First-principles data

At the HSE level, Mg6Li8Rb5H8F17 [Amm2, No. 38] shows a calculated least direct gap of 5.43 eV and a calculated band gap with spin-orbit coupling of 3.79 eV. At the Meep, on r2SCAN+U with the gap of HSE06 level, V3NbO10 [Pc, No. 7] (gap: HSE06, wavelength: 248, period: 100, width: 27, height: 150) shows a wire-grid extinction ratio at 248 nm of 52.2 dB and a wire-grid transmittance at 248 nm of 49 %. At the r²SCAN level, TiV5N3 [Cm] shows a density of 6.00 g/cm³, an energy above competing phases of 23 meV/atom, a cohesive energy of 5.87 eV/atom and a states at Fermi level of 0.46 per eV per atom. At the HSE level, Sr2AuO3 [Cmcm] shows a calculated band gap of 2.92 eV. At the r²SCAN level, VAlBe2O6 [P-1, No. 2] shows a shear modulus of 115 GPa and a Young's modulus of 286 GPa. According to HSE, Zr3N4 [Fd-3m, No. 227] has a volume of 13.5 Å³/atom. In the lab, Zr3N4 (I-43d) shows a volume of 10.94 Å³/atom (diffraction). According to r2SCAN+rVV10, WCdKTe2Cl3 [P3, No. 143] has a formation energy of -1.10 eV/atom. At the GGA-PBEsol level, V5Si2P2 [Cmce, No. 64] shows a shear modulus of 63 GPa and a Young's modulus of 171 GPa. At the r²SCAN level, tetragonal perovskite NbSrO3 [I4/mcm, No. 140] shows a least plasma energy over polarisations of 4.65 eV, a ratio of the second-greatest to the greatest of the three principal plasma energies of 0.97, a share of sunlight that a flat surface absorbs of 37 %, a transmittance of daylight through a film 10 nm thick of 96 %, a plasmonic quality −ε1/ε2 at 633 nm of 3.08 and a reflectance at 633 nm of 73 %. At the Boltzmann equation in PET-MAD, on a structure that the potential relaxed and DFT didn't level, CuLiO2 [C2/m, No. 12] (temperature: 300) shows a share of the lattice thermal conductivity that is tunnelling between modes at 300 K by the Boltzmann equation in a learned potential of 2.55 %, a share of the heat-carrying phonons' scattering that is by four-phonon collisions at 300 K by the Boltzmann equation in a learned potential of 15.8 %, a free path beyond which half of the heat is carried at 300 K by the Boltzmann equation in a learned potential of 12.5 nm, a lattice thermal conductivity along a at 300 K by the Boltzmann equation in a learned potential of 4.32 W/(m K), a lattice thermal conductivity along b at 300 K by the Boltzmann equation in a learned potential of 29.68 W/(m K) and a lattice thermal conductivity along c at 300 K by the Boltzmann equation in a learned potential of 4.94 W/(m K). At the GGA-PBEsol level, Zr2YN3 [P-3m1, No. 164] shows a volume of 12.5 Å³/atom. At the a fit to the RPA's screening (on r2SCAN's bands) level, AlInCu2SeS3 [P1, No. 1] shows an inverse range of the screening of 1.25 Å⁻¹. According to r²SCAN, HfAlSi [Cmcm] has a formation energy of -0.49 eV/atom. At the r²SCAN level, TiLaN2 [Pnma, No. 62] (wavelength: 5000, thickness: 10) shows a least plasma energy over polarisations of 1.82 eV, a ratio of the second-greatest to the greatest of the three principal plasma energies of 0.93, a reflectance at 5000 nm of 79 %, a plasmonic quality −ε1/ε2 at 5000 nm of 0.56, a lightness L* of 59 and a redness a* of -2. At the r²SCAN level, Li3Ni7TiO11 [Cm] (remark: the magnetic order is undecided) shows a magnetic moment of 0.05 μB/atom. According to strained cells' stresses (r2SCAN), Ra2SiSb4 [I-42d] (temperature: 300, bands: hse06, carriers: electrons, doping: 19) has a longitudinal modulus, as AMSET was given it of 56 GPa.